Simulation summary

Formula; Space group; System; Functional; Remark; Result; lab value
NiZn2; P-3m1, trigonal; -; HSE; -; volume 13 Å³/atom; -
Fe2CoPtNi2; P4mm, tetragonal; (110) in-plane biaxial strain of -2.4%, no out-of-plane cell relaxation; mTASK; -; net magnetic moment 1.7 μB/atom; -
HfTiCSb; P6_3mc, hexagonal; -; HISS+SOC; -; volume 16 Å³/atom; -
SrReF6; R-3; -; GGA-PBEsol; -; "elastic constant C44 10.60 GPa; largest spin moment on one atom 1.704 μB; Poisson's ratio (Hill average) 0.015; longitudinal speed of sound in a polycrystal 2.021 km/s; transverse speed of sound in a polycrystal 1.418 km/s; elastic Debye temperature 168.1 K"; -
AgInSn; Ima2, orthorhombic; -; PET-OMAD-S (machine-learned potential); -; formation energy 0.0 eV/atom; -
AgNi4Sn; F-43m; -; HSE; -; volume 13 Å³/atom; -
Ba2AlO3Cl; P4/nmm, tetragonal; -; MACE-MPA-0 (machine-learned potential); without LO-TO splitting; highest zone-center phonon frequency 688 cm-1; -
BeZn3STe3; R3m, rhombohedral; -; HISS; -; calculated band gap 2.0 eV; -
Ru2Si3 (diruthenium trisilicide); P6_3/mmc, hexagonal; -; GGA-PBEsol; -; density of states within about 0.2 eV of the Fermi level 0.519 states/eV per atom; -
Ga5N2As3; R3m, rhombohedral; at a pressure of 3 GPa; PET-OMat-S (machine-learned potential); -; volume 18 Å³/atom; -
TiAg; Pmma, orthorhombic; (010) in-plane biaxial strain of +2.4%, no out-of-plane cell relaxation; PET-OMat-S (machine-learned potential); -; lowest optical phonon at the zone centre (negative if imaginary) 39.32 cm⁻¹; -
MgZn3S3Te; P3m1, trigonal; -; r²SCAN; -; "density 4.093 g/cm³; mean distance to the nearest neighbour 2.392 Å; lattice constant a 3.995 Å; lattice constant c 13.04 Å; mean distance from the Mg site to its 4 nearest neighbours 2.442 Å"; -
rock-salt CsF; Fm-3m; -; GGA-PBEsol; without LO-TO splitting; highest zone-center phonon frequency 118 cm-1; CsF (Fm-3m): highest zone-centre phonon = 127 cm⁻¹ (film, far-infrared transmission)
ZnHfN2; I-42d, tetragonal; -; r²SCAN; -; mean electron effective mass 0.61 m_e; -
BaCuGa; P-6m2, hexagonal; at the lattice parameters of BaPdGa; GGA-PBEsol; doubtful; "Drude plasma energy (mean over directions) 4.394 eV; Drude plasma energy (in the basal plane) 4.455 eV"; -
Y2SSe2; Immm, orthorhombic; -; r²SCAN; -; hole mass (harmonic mean over directions) 0.444 m_e; -